Computed values

Li2NiIO6 [R3] / r²SCAN+U / theoretical electronic band gap 0.90 eV
Mg₂(SO₄)(TeO₃) [P1] / r2SCAN / theoretical electronic band gap 4.86 eV
CeCo2Ge2 [I4/mmm] / r2SCAN / theoretical electronic band gap 0.00 eV
CsCu₂Cl₃ [Cmcm] / HSE06 / theoretical electronic band gap 3.70 eV [observed: CsCu2Cl3 (Cmcm): optical gap = 4.33 eV (film, 90 K, optical absorption)]
Sr3ScP3 [R3c] / HSE06 / theoretical electronic band gap 1.85 eV
Rb₂RhH₅ [P4₂nm] / HSE06 / theoretical electronic band gap 3.17 eV
NaIO4 [P21212] / HSE06 / theoretical electronic band gap 1.75 eV
CsAlSiS₄ [I4̄] / HSE06 / theoretical electronic band gap 4.71 eV
NbBO₄ [I4₁/amd] / DD-r²SCANH with spin-orbit coupling / theoretical electronic band gap 4.71 eV
Pd₂I₅Br [P1̄] / HSE06 / theoretical electronic band gap 0.00 eV
Li₃CaF₅ [Immm] / HSE06 / theoretical electronic band gap 9.64 eV
Li₃NiMn₂O₆ [C2] / r²SCAN+U / theoretical electronic band gap 1.28 eV
Zr₃Ni₂CuGa₃ [P6̄2m] / r2SCAN / theoretical electronic band gap 0.00 eV
Cu₄O₃ [I4₁/amd] / r2SCAN / theoretical electronic band gap 0.61 eV [observed: Cu4O3 (I41/amd): optical gap = 1.37 eV (the onset of strong absorption, above a weaker tail, at room temperature, by optical absorption, on a film)]
Ag7Br9 [Imm2] / HSEsol / theoretical electronic band gap 0.00 eV
bismuth telluroiodide (BiTeI) [P3m1] / HSE06 / theoretical electronic band gap 1.72 eV [observed: optical gap = 0.39 eV (295 K, absorption)]